DFT results

In$_2$O$_3$ (space group C2/m) / PBE0@PBE / theoretical band gap 3.1 eV [measured: In2O3 (bixbyite, Ia-3): band gap = 2.9 eV]
Nb$_2$RhS$_6$ (space group C2/m), 2D slab, 2 monolayers / rMS-RPBEl / theoretical band gap 0.0 eV
NbV$_3$S$_8$ (space group Imm2) / r2SCAN+D3(BJ) / theoretical band gap 0.0 eV
In$_2$Ga$_2$AlSb$_5$(1 0 0) surface (space group I$\bar{4}$m2), 8.9-Å-thick slab / HSE12s / theoretical band gap 1.2 eV
IrSbTe (space group Pca2$_1$) / r2SCAN / theoretical band gap 0.7 eV
Ca$_4$Mg$_6$ZnIn$_3$ (space group P1) / HSE06 / theoretical band gap 0.0 eV
BiNbO$_4$(0 1 0) surface (space group C2/c), 11.2-Å-thick slab / HSE06 / theoretical band gap 3.9 eV [measured: bulk BiNbO4 (phase not stated): band gap = 2.6 eV]
CaCu$_2$Si(11$\bar{2}$0) surface (space group R$\bar{3}$m), 6.1-Å-thick slab / PBEsol / theoretical band gap 0.0 eV
ZrInSn$_2$(1 1 0) surface (space group P4/mmm), 8.2-Å-thick slab / PBEsol / theoretical band gap 0.0 eV
Tl$_2$ZnF$_4$(1 0 0) surface (space group I4/mmm), 6.2-Å-thick slab / HSE06 / theoretical band gap 4.0 eV
MgTa$_2$O$_6$ (space group C2/m) / HSE06 / theoretical band gap 6.0 eV [measured: MgTa2O6 (P42/mnm): optical gap = 4.28 eV (at an unstated temperature, from the absorption edge in transmission, on a single crystal)]
Ca3Ag2F8 (space group P2/m), (001) surface, 9.6 Å film / r2SCAN+D3(BJ)-ATM / theoretical band gap 3.1 eV
PdGa$_3$Sn(0 1 0) surface (space group P2$_1$/m), 3.9-Å-thick slab / HSEsol / theoretical band gap 0.0 eV
InCrS$_3$ (space group Cmc2$_1$), 2D slab, 1 monolayer / HSE12s / theoretical band gap 2.3 eV
HfZrVS6 (space group Cm) / HSE06+D3(BJ) (remark: doubtful) / theoretical band gap 0.8 eV
Ir$_3$Zn$_2$ (space group R$\bar{3}$m) / HSE06 / theoretical band gap 0.0 eV